Computed values

Calculations on Pt3 S2 Se4 (C2/m) (-2.4% strain along [010], no Poisson relaxation) with DFT-LDA yield a density of states within about 0.2 eV of the Fermi level of 0.172 states/eV per atom.

With revTPSS, we obtain for ordered Ta0.5Nb0.5N (P-6m2) a density of states within about 0.2 eV of the Fermi level of 0.058 states/eV per atom.

Experimentally, Br3 Hg1 K1 (phase not stated) has a formation enthalpy of -550.2 kJ/mol. With LAK, we obtain for Br3 Hg1 K1 (R3c) (remark: doubtful: it includes the strain energy of another functional's geometry) a formation energy of -1.18 eV/atom.

In the lab, Ge1 O2 (rutile, P42/mnm) shows a band gap of 4.68 eV (10 K, optical absorption). Calculations on Ge1 O2 (I4_1/amd) with GGA-PBE yield a calculated band gap of 1.40 eV.

Calculations on O6 Si2 Zr1 (C222) (with the lattice vectors of GeSi2O6) with r²SCAN yield a hole mass (harmonic mean over directions) of 2.280 m_e.

Calculations on C3 Ge3 Hf1 Si5 (P3m1) with GGA-PBEsol yield a density of states within about 0.4 eV of the Fermi level of 0.288 states/eV per atom.

Calculations on Nb1 S4 Ti1 (I4_1/a) with GGA-PBEsol yield a volume of 18.3 Å³/atom.

Calculations on Ni1 Si4 W1 (R-3m) (at 2.5 GPa) with GGA-PBEsol (remark: doubtful) yield a density of states within about 0.2 eV of the Fermi level of 0.196 states/eV per atom.

With GGA-PBE, we obtain for As1 Cu1 O6 V1 (Cc) (remark: doubtful: it includes the strain energy of another functional's geometry) a formation energy of -1.32 eV/atom.

Calculations on Cu2 Ga1 O4 Sc1 (P-3m1) with DFT-LDA yield a hole mass (harmonic mean over directions) of 1.375 m_e.

Calculations on Co3 Ga2 Mn3 (P-4m2) with PET-OMat-S (machine-learned potential) yield an elastic constant C44 of 93.83 GPa.

In the lab, Ga1 Sb1 (F-43m) at ambient pressure shows a band gap of 0.67 eV (298 K). Calculations on Ga1 Sb1 (at 2 GPa) with r²SCAN yield a calculated band gap of 0.68 eV.

With PET-OMat-S (machine-learned potential), we obtain for ordered Hg0.5Zn0.5Te (P-4m2) (under uniaxial strain of -4.5% in the [001] direction) an energy relative to the unstrained cell of 5.408 meV/atom and a uniaxial stress, positive in tension of -1.125 GPa.

With MACE-MPA-0 (machine-learned potential), we obtain for Ni7 Pt1 Si8 (Cm) (under uniaxial strain of +1.5% in the [010] direction) an energy relative to the unstrained cell of 0.503 meV/atom and a uniaxial stress, positive in tension of 0.864 GPa.

Calculations on ordered Ge0.0625Si0.9375 (Amm2) with GFN1-xTB (tight binding) yield a volume of 22.1 Å³/atom.

Calculations on Al1 B1 P2 (P3m1) with GGA-PBE yield a formation energy of -0.22 eV/atom.

Calculations on hcp Re (P6_3/mmc) (at 10 GPa) with r²SCAN yield a change in volume of -2.357 %.

With GGA-PBEsol, we obtain for SrCdO2 (P4/mmm) (on the lattice of SrFeO2) an elastic Debye temperature of 457.8 K.

Calculations on Ag1 Au4 Pd1 Sn2 (R3m) with DFT-LDA (remark: doubtful: it includes the strain energy of another functional's geometry) yield a formation energy of -0.12 eV/atom.

Calculations on Ga2Al5P2As5 (R3m) with GGA-PBEsol (remark: doubtful: it includes the strain energy of another functional's geometry) yield a formation energy of -0.43 eV/atom.

With SevenNet-0+D3(BJ) (machine-learned potential), we obtain for Au2IBr (I41md) a lowest optical phonon at the zone centre (negative if imaginary) of -28.38 cm⁻¹.

Calculations on Cu2 K1 Se4 V1 (Ama2) (-3% (100) biaxial strain, out-of-plane dimension fixed) with GGA-PBE yield a calculated band gap of 0.82 eV.

With PBE+D3(BJ), we obtain for WMoS2Se2 (Pm) a lowest optical phonon at the zone centre (negative if imaginary) of 123.1 cm⁻¹, a mean electronic relative permittivity of 13.27 and a long-wavelength refractive index (mean over directions) of 3.643.

Calculations on La2 O6 Sn1 Ti1 (R-3) with MACE-MPA-0 (machine-learned potential) yield a volume of 14.8 Å³/atom.